Simulation summary

When LiIr2Tl (space group P63/mmc) is calculated with GGA-PBEsol, the ρ_calc is 15.08 g/cm3, the average nearest-neighbor distance is 2.599 Å, the a is 4.364 Å, the unit cell dimension c is 7.953 Å and the mean distance d_avg of the 11 nearest atoms from the Ir site is 2.753 Å.
When CrMnPBi (space group P3m1, No. 156) is calculated with GGA-PBEsol, the ρ_calc is 8.656 g/cm3, the average nearest-neighbor distance is 2.457 Å, the a is 3.445 Å, the unit cell dimension c is 6.473 Å and the mean distance d_avg of the 6 nearest atoms from the Bi site is 2.800 Å.
When VNi4Si10 (space group R-3m) is calculated with GGA-PBEsol, the ρ_calc is 4.711 g/cm3, the average nearest-neighbor distance is 2.324 Å, the a is 3.766 Å, the unit cell dimension c is 48.78 Å and the mean distance d_avg of the 8 nearest atoms from the V site is 2.470 Å.
We ran rev-vdW-DF2 on Pb4C3Ge (space group P3m1) and found that its ρ_calc is 8.874 g/cm3, its average nearest-neighbor distance is 2.375 Å, its a is 3.885 Å, its unit cell dimension c is 13.42 Å and its average distance from the Pb site to its first coordination shell is 2.346 Å.
When VN (Fm-3m) is measured, the density is 6.102 g/cm³ (NaCl type, X-ray density) and a = 4.129 Å (fcc). We ran GGA-PBE on rocksalt VN (space group Fm-3m, No. 225) and found that its ρ_calc is 6.185 g/cm3, its average nearest-neighbor distance is 2.058 Å, its a is 4.116 Å and its shortest V–X distance (X any atom) is 2.058 Å.
When PbGe2 (space group P3m1) is calculated with GGA-PBEsol, the ρ_calc is 7.016 g/cm3, the average nearest-neighbor distance is 2.591 Å, the a is 4.024 Å, the unit cell dimension c is 23.79 Å and the mean distance d_avg of the 4 nearest atoms from the Pb site is 3.024 Å.
When Sn3Al (space group P-6m2) is calculated with GGA-PBE, the ρ_calc is 6.274 g/cm3, the average nearest-neighbor distance is 3.123 Å, the a is 3.378 Å, the unit cell dimension c is 10.26 Å and the mean distance d_avg of the 12 nearest atoms from the Sn site is 3.333 Å.
When In2Li (space group P-3m1, No. 164) is calculated with GGA-PBEsol, the ρ_calc is 5.939 g/cm3, the average nearest-neighbor distance is 2.953 Å, the a is 3.274 Å, the unit cell dimension c is 7.126 Å and the mean distance d_avg of the 12 nearest atoms from the In site is 3.176 Å.
We ran DFT-LDA on Sn5C3Ge2 (space group R3m, No. 160) and found that its ρ_calc is 6.873 g/cm3, its average nearest-neighbor distance is 2.200 Å, its a is 3.247 Å, its unit cell dimension c is 61.52 Å and its average distance from the Sn site to its first coordination shell is 2.916 Å.
We ran GGA-PBE on ScNaK2F6 (space group P4/mmm, No. 123) (P4/mmm ordering, 33% unlike pairs) and found that its ρ_calc is 2.640 g/cm3 and its average nearest-neighbor distance is 2.191 Å.
When ErPtBi (space group F-43m) is calculated with GGA-PBE, the ρ_calc is 12.18 g/cm3, the average nearest-neighbor distance is 2.935 Å, the a is 6.779 Å and the mean distance d_avg of the 4 nearest atoms from the Er site is 2.935 Å.
We ran GGA-PBE on TiMoN (space group R3m) and found that its ρ_calc is 7.100 g/cm3, its average nearest-neighbor distance is 2.089 Å, its a is 2.989 Å, its unit cell dimension c is 14.31 Å and its mean distance d_avg of the 6 nearest atoms from the N site is 2.096 Å.
When Al2YSc3N6 (space group Cm, No. 8) is calculated with r²SCAN, the ρ_calc is 3.776 g/cm3, the average nearest-neighbor distance is 1.989 Å, the a is 11.70 Å, the unit-cell parameter b is 3.469 Å, the unit cell dimension c is 7.885 Å and the lattice angle β of the conventional cell is 96.28 °.
When Al2B3N5 (space group R3m, No. 160) is calculated with GGA-PBEsol, the ρ_calc is 3.386 g/cm3, the average nearest-neighbor distance is 1.622 Å, the a is 2.783 Å, the unit cell dimension c is 34.30 Å and the average distance from the Al site to its first coordination shell is 1.793 Å.
When Sn2Au2CuAg3 (space group Pm, No. 6) is calculated with GGA-PBEsol, the ρ_calc is 12.02 g/cm3, the average nearest-neighbor distance is 2.833 Å, the a is 5.005 Å, the unit-cell parameter b is 4.697 Å, the unit cell dimension c is 5.985 Å and the lattice angle β of the conventional cell is 90.34 °.
When Mg2GeO2Te2 (space group Cm, No. 8) is calculated with GGA-PBEsol, the ρ_calc is 4.766 g/cm3, the average nearest-neighbor distance is 2.098 Å, the a is 10.88 Å, the unit-cell parameter b is 8.119 Å, the unit cell dimension c is 6.464 Å and the lattice angle β of the conventional cell is 94.55 °.
We ran GGA-PBE on ordered Sn0.125Si0.875 (space group P-43m, No. 215) (biaxial ε∥ = -0.5%, (001) plane) and found that its ρ_calc is 2.974 g/cm3, its average nearest-neighbor distance is 2.410 Å, its shortest bond length from Sn to its first coordination sphere is 2.542 Å, its largest Sn–ligand distance in the first coordination shell is 2.542 Å and its (001) out-of-plane strain is 0.384 %.
When TaRuCN (space group P4/mmm) is calculated with r²SCAN, the ρ_calc is 12.23 g/cm3, the average nearest-neighbor distance is 2.172 Å, the a is 3.072 Å, the unit cell dimension c is 4.431 Å and the mean distance d_avg of the 6 nearest atoms from the Ru site is 2.187 Å.
When As2FeAlO6 (space group R3m, No. 160) is calculated with GGA-PBEsol, the ρ_calc is 4.514 g/cm3, the average nearest-neighbor distance is 1.848 Å, the a is 5.421 Å, the unit cell dimension c is 14.25 Å and the mean distance d_avg of the 6 nearest atoms from the As site is 2.364 Å.
When Al4NiRu2Mn (space group Cmmm, No. 65) is calculated with GGA-PBEsol, the ρ_calc is 6.888 g/cm3, the average nearest-neighbor distance is 2.528 Å, the a is 5.851 Å, the unit-cell parameter b is 11.72 Å, the unit cell dimension c is 5.955 Å and the mean distance d_avg of the 8 nearest atoms from the Ru site is 2.546 Å.
Experiment gives CuBiSO (P4/nmm) a = 3.869, c = 8.56 Å. When CuBiSO (space group P4/nmm, No. 129) is calculated with DFT-LDA, the ρ_calc is 8.721 g/cm3, the average nearest-neighbor distance is 2.323 Å, the a is 3.808 Å, the unit cell dimension c is 8.418 Å and the mean distance d_avg of the 4 nearest atoms from the S site is 2.353 Å.
We ran GGA-PBE on GeNbCSn (space group Pmm2, No. 25) and found that its ρ_calc is 5.916 g/cm3, its average nearest-neighbor distance is 2.239 Å, its a is 3.554 Å, its unit-cell parameter b is 3.781 Å, its unit cell dimension c is 6.188 Å and its mean distance d_avg of the 2 nearest atoms from the Nb site is 2.054 Å.
When In2O3 (D5_3, Ia-3) is measured, the density is 7.179 g/cm³. We ran GGA-PBE on In2O3 (space group Pnma) and found that its ρ_calc is 7.232 g/cm3, its average nearest-neighbor distance is 2.139 Å, its a is 5.862 Å, its unit-cell parameter b is 3.248 Å, its unit cell dimension c is 13.39 Å and its shortest In–X distance (X any atom) is 2.115 Å.
We ran GGA-PBE on Mg4ZrSnSi2N8 (space group P1) and found that its ρ_calc is 3.974 g/cm3, its average nearest-neighbor distance is 1.919 Å, its a is 5.100 Å, its unit-cell parameter b is 5.736 Å, its unit cell dimension c is 6.792 Å and its mean distance d_avg of the 4 nearest atoms from the Zr site is 2.077 Å.